Formula & Space group & measured & Method & Result \\
\hline
alpha-(UO$_{2}$)$_{2}$(C$_{2}$O$_{4}$)(OH)$_{2}$·2H$_{2}$O & - & volume = 11.76 Å³/atom (diffraction) & r²SCAN+rVV10 & volume 11.4 Å³ per atom \\
Ac3GeSe2 & Immm & - & r²SCAN+rVV10 & energy of formation -1.85 eV per atom \\